## FePd5As (space group P4/mmm)
DFT (r2SCAN) results
bulk modulus K: 172 GPa

## AlCo3Mn2 (space group No. 164)
DFT (r2SCAN) results
bulk modulus K: 201 GPa

## NaO6SbSrZr (space group No. 216)
DFT (r2SCAN) results
bulk modulus K: 174 GPa

## HfTe3 (space group No. 11)
DFT (LDA) results
bulk modulus K: 44 GPa
measured: bulk modulus = 45.3 GPa (295 K, high-pressure synchrotron powder diffraction)

## CoCu3P12Si8 (space group No. 1)
DFT (r2SCAN) results
bulk modulus K: 104 GPa

## CoTa (space group No. 166)
DFT (r2SCAN) results
bulk modulus K: 201 GPa

## Ge2LuZn (space group No. 123)
DFT (r2SCAN) results
bulk modulus K: 83 GPa

## Li2O7SrTa2 (space group No. 139)
DFT (r2SCAN) results
bulk modulus K: 121 GPa

## Sb2Sc3Se (space group No. 71)
DFT (r2SCAN) results
bulk modulus K: 74 GPa

## Na2O10UW2 (space group No. 2)
DFT (r2SCAN) results
bulk modulus K: 60 GPa

## Al2B2Co3 (space group No. 65)
DFT (r2SCAN) results
bulk modulus K: 206 GPa

## Ag2GeS3 (space group No. 9)
r2SCAN+rVV10 results
bulk modulus K: 43 GPa

## FeSiV6 (space group No. 200)
DFT (r2SCAN) results
bulk modulus K: 192 GPa

## Ca2Pd3 (space group Immm)
DFT (r2SCAN) results
bulk modulus K: 79 GPa

## SrPtSb (space group P-6m2)
DFT (r2SCAN) results
bulk modulus K: 68 GPa

## CaS4Sr3 (space group No. 65)
r2SCAN+rVV10 results
bulk modulus K: 56 GPa

## OScTi (space group No. 129)
DFT (r2SCAN) results
bulk modulus K: 149 GPa

## chalcopyrite InLiTe2
DFT (r2SCAN) results
bulk modulus K: 26 GPa

## Ag2Cd2Se5Sn (space group No. 12)
r2SCAN+rVV10 results
bulk modulus K: 71 GPa

## AuLa4Te3 (space group No. 221)
r2SCAN+rVV10 results
bulk modulus K: 62 GPa

## C18Hf36Si17Zn (space group No. 187)
DFT (r2SCAN) results
bulk modulus K: 169 GPa

## La2N2S (space group No. 15)
r2SCAN+rVV10 results
bulk modulus K: 95 GPa

## IrVO5 (space group Pnma)
r2SCAN+U results
bulk modulus K: 101 GPa

## RhSe16W7 (space group No. 38)
r2SCAN+rVV10 results
bulk modulus K: 50 GPa